According to HSE06, tungsten molybdenum sulfide (W3MoS8) (space group Cm, no. 8) has a calculated band-gap energy of 1.45 eV. In the lab, Mo0.25W0.75S2 (alloy, P63/mmc) shows a band gap of 2.27 eV (1 layer, 300 K, scanning tunnelling spectroscopy).
According to PBEsol+D3, the (010) surface of BaNCSCl (space group P21/m, no. 11) (9.3 Å thick) (remark: doubtful: it includes the strain energy of another functional's geometry) has a surface formation energy of 0.37 J/m^2.